DFT results

* monoclinic Al₅Ag₃S₉ (Cc, no. 9): HSE06 computed min. direct gap 3.09 eV
* monoclinic GaZn₂PN₄ (Pm, no. 6): HSE06 computed min. direct gap 3.93 eV, computed band gap including spin-orbit coupling 3.84 eV
* monoclinic AlNaSi₂N₄ (Pc, no. 7): HSE06 computed min. direct gap 5.03 eV
* orthorhombic Y₄N₂Te₃ (Pnna, no. 52): HSE06 computed min. direct gap 2.33 eV, computed band gap including spin-orbit coupling 2.13 eV
* tetragonal NaSH (P4/nmm, no. 129): HSE06 computed min. direct gap 4.37 eV
* monoclinic Al₆Zn₂Cu₃Li₃SeS₁₃ (P2, no. 3): HSE06 computed min. direct gap 3.08 eV, computed band gap including spin-orbit coupling 3.07 eV, mass per unit volume 3.05 g/cc, E_hull (compound itself excluded from the hull) 42 meV per atom
* Ti3WP2O12 (R-3c): HSE06 computed min. direct gap 2.97 eV, mass per unit volume 3.54 g/cc, E_hull (compound itself excluded from the hull) 330 meV per atom
* hexagonal AlNiLa₃O₇ (P6₃, no. 173): HSE06 computed min. direct gap 4.58 eV
* PbHf2SiO8 (I-42m): HSE06 computed min. direct gap 2.83 eV, computed band gap including spin-orbit coupling 2.77 eV
* monoclinic Cr₄Rb₂O₁₃ (P2₁/c, no. 14): HSE06 computed min. direct gap 3.29 eV
* monoclinic Ga₁₄Zn₇Ge₁₀N₃₂ (Pm, no. 6): HSE06 computed min. direct gap 2.86 eV
* tetragonal InBe₂LiTe₄ (I4̄2m, no. 121): HSE06 computed min. direct gap 2.69 eV, computed band gap including spin-orbit coupling 1.77 eV
* chalcopyrite BeSiAs₂ (I4̄2d, no. 122): HSE06 computed min. direct gap 1.65 eV, computed band gap including spin-orbit coupling 1.54 eV, mass per unit volume 4.12 g/cc, E_hull (compound itself excluded from the hull) -111 meV per atom
* hexagonal Ti₃ZrCs₂O₉ (P6₃/m, no. 176): HSE06 computed min. direct gap 5.66 eV
* hexagonal Sc₂Ba₃Te₂O₁₂ (P6̄m2, no. 187): HSE06 computed min. direct gap 3.92 eV
* monoclinic Li₄KCsSe₂S (C2/m, no. 12): HSE06 computed min. direct gap 3.32 eV, computed band gap including spin-orbit coupling 3.18 eV, mass per unit volume 3.08 g/cc, E_hull (compound itself excluded from the hull) 42 meV per atom
* tetragonal B₄As₃P (I4̄2m, no. 121): HSE06 computed min. direct gap 2.02 eV, computed band gap including spin-orbit coupling 1.76 eV, mass per unit volume 4.76 g/cc, E_hull (compound itself excluded from the hull) 23 meV per atom
* stannite ZnCu₂SiSe₄: r2SCAN computed min. direct gap 0.79 eV [measured: ZnCu2SiSe4 (wurtz-stannite, Pmn21): smallest direct gap = 2.35 eV (300 K)]
* tetragonal MoCu₂Te₄ (I4̄2m, no. 121): r²SCANh computed min. direct gap 1.20 eV, computed band gap including spin-orbit coupling 0.90 eV, mass per unit volume 5.99 g/cc, E_hull (compound itself excluded from the hull) 27 meV per atom
* orthorhombic NiYO₃ perovskite: HSE06 computed min. direct gap 1.11 eV
* cubic Al₂Yb₃Si₃O₁₂ (Ia3̄d, no. 230): HSE06 computed min. direct gap 1.86 eV
* trigonal Ge₂Sb₂Se₅ (P3̄m1, no. 164): HSE06 computed min. direct gap 0.51 eV, computed band gap including spin-orbit coupling 0.44 eV
* monoclinic CdAg₂GeS₄ (Pc, no. 7): HSE06 computed min. direct gap 2.04 eV, computed band gap including spin-orbit coupling 2.03 eV [measured: CdAg2GeS4 (orthorhombic): band gap = 2.32 eV; CdAg2GeS4 (Pna21): band gap = 2.32 eV (UV/vis/NIR diffuse reflectance)]
* CaAgSF (Pcca): HSE06 computed min. direct gap 3.26 eV, computed band gap including spin-orbit coupling 3.26 eV